Calculated properties

B2 AuLu (Pm-3m)
functional: PBEsol
elastic constant C44: 45.90 GPa
Poisson's ratio (Hill): 0.335
polycrystalline P-wave velocity: 3.312 km/s
shear sound speed (polycrystalline): 1.651 km/s
elastic Debye temperature θD: 200.3 K

WSe₃ (P4/ncc)
functional: HSE06@PBE
calculated Eg: 0.87 eV

GeZn3O4 (P4/mmm), on the lattice of CdZn3O4
functional: PBEsol
average nearest-neighbour interatomic distance: 2.095 Å
average distance from the Ge site to its 6 nearest neighbors: 2.240 Å

L10 FePt, (001) biaxial strain, ε = -0.8%
functional: PBE
lattice strain Δd/d0 of the (001) planes: 0.763 %

YScIn2O6 (R3)
functional: PBEsol
cell volume per atom: 12.8 Å³/atom

Ba₃RhFeO₆ (R3̄c)
functional: r²SCAN
largest local magnetic moment (spin contribution): 4.020 μB

LiTaO3 (R-3c), +4.5% biaxial strain in the (0001) plane
functional: r²SCAN
cell volume per atom: 11.3 Å³/atom
measured: unstrained LiTaO3 (R3c): volume 10.56 Å³/atom (diffraction)

AuSbS₂ (P3m1)
functional: PBE
remark: doubtful: the gap is so narrow that the bands may be crossed or inverted
calculated direct band gap: 0.356 eV

La₂NClI₂ (P4̄m2)
functional: PBEsol
heat of formation: -1.42 eV atom⁻¹

ordered Zr₀.₅Ti₀.₅N (R3̄m), (0001) biaxial strain, ε = +3%
functional: BLYP
cell volume per atom: 11.7 Å³/atom

TiPtPd2Si4 (Pm)
functional: PBE
remark: doubtful: it relaxed to a cell whose proportions differ from the given one's by over 8%
GH: 49.42 GPa
Hill-averaged Young's modulus: 132.6 GPa

1T-SnSSe, (0001) biaxial strain, ε = -1.5%
functional: PBE+D3(BJ)
lattice strain Δd/d0 of the (0001) planes: 1.370 %

ordered Hf₀.₅Zr₀.₅GeO₄ (I4̄m2)
functional: r²SCAN+rVV10
heat of formation: -2.89 eV atom⁻¹

Sb₃As (R3̄m), biaxially strained by +3% in the (0001) plane, cell otherwise fixed
functional: PET-OMAD-S (machine-learned potential)
remark: without LO-TO splitting
highest Γ-point phonon frequency: 159 1/cm

Ta₃Cr₃N₄ (P4mm)
functional: PBEsol
remark: doubtful
DOS within ~0.2 eV of EF: 0.618 states/eV per atom

Pb2TiSnO6 (Pmm2), on the lattice of Ba2TiSnO6
functional: PBE
minimum optical phonon frequency ω_min at the Γ point (imaginary modes negative): -117.3 1/cm
average high-frequency dielectric constant: 6.314
mean long-wavelength refractive index: 2.513

TiWCo4 (F-43m)
functional: SCAN
net spin moment: 1.07 Bohr magnetons per atom

tetragonal SrSnO₃ (I4/mcm), (100) biaxial strain, ε = -1.5%
functional: rigid-ion Morse (force field)
cell volume per atom: 13.1 Å³/atom
measured: unstrained SrSnO3 (Pnma): volume 13.07 Å³/atom (diffraction)

TaNb2C3 (R32)
functional: PBEsol
cell volume per atom: 11.3 Å³/atom

Sr2CoAl3O8 (P21)
functional: PBE+U
heat of formation: -3.04 eV atom⁻¹

Cs₂TlMnH₆ (Fm3̄m)
functional: PBEsol
heat of formation: -0.03 eV atom⁻¹

LaBiSc2O6 (R32)
functional: MACE-MPA-0 (machine-learned potential)
heat of formation: -3.05 eV atom⁻¹

MgNb2O6 (P42/mnm)
functional: optB88-vdW
calculated direct band gap: 2.096 eV
measured: MgNb2O6 (Pbcn): optical gap 4.2 eV (single crystal, 15 K, optical absorption edge)

ordered Sn₀.₂₅Si₀.₇₅ (P4̄m2), (110) biaxial strain, ε = +2%
functional: PBEsol
cell volume per atom: 23.7 Å³/atom